{"compound": "monoclinic PbSO3", "space_group": "P21/m", "lab value": "volume = 14.77 Å³/atom (diffraction)", "method": "PBEsol", "volume per atom [Å3/atom]": 14.5}
{"compound": "monoclinic InSc2Y2N5", "space_group": "C2/m", "method": "PBEsol", "volume per atom [Å3/atom]": 12.7}
{"compound": "monoclinic ordered Zn0.5Cd0.5Sn2O3", "space_group": "Cm", "method": "PBE", "volume per atom [Å3/atom]": 18.1}
{"compound": "omega-Ti", "lab value": "Ti (P63/mmc): volume = 17.66 Å³/atom (diffraction)", "method": "PBEsol", "volume per atom [Å3/atom]": 16.5}
{"compound": "beta-Y2Si2O7", "space_group": "C2/m", "lab value": "volume = 12.92 Å³/atom (280 K, diffraction)", "method": "PBE", "volume per atom [Å3/atom]": 13.3}
{"compound": "tetragonal PdAgNaH4", "space_group": "I-4m2", "method": "PBEsol", "volume per atom [Å3/atom]": 11.0}
{"compound": "rhombohedral BiNaS2", "space_group": "R-3m", "method": "PET-OMat-S (machine-learned potential)", "volume per atom [Å3/atom]": 24.4}
{"compound": "orthorhombic AlGaInP3", "space_group": "Imm2", "method": "r2SCAN", "volume per atom [Å3/atom]": 22.1}
{"compound": "tetragonal NiCo3Fe8Mn4", "space_group": "I4mm", "method": "r2SCAN", "volume per atom [Å3/atom]": 12.1}
{"compound": "monoclinic ZnMg2", "space_group": "C2/c", "method": "PBE", "volume per atom [Å3/atom]": 19.6}
{"compound": "monoclinic SnSSe", "space_group": "P21/m", "method": "PET-MAD-S 1.6+D3(BJ) (machine-learned potential)", "volume per atom [Å3/atom]": 24.6}
{"compound": "monoclinic ordered In0.2Ga0.4Al0.4As0.2P0.8", "space_group": "Cm", "method": "MACE-MPA-0 (machine-learned potential)", "volume per atom [Å3/atom]": 22.4}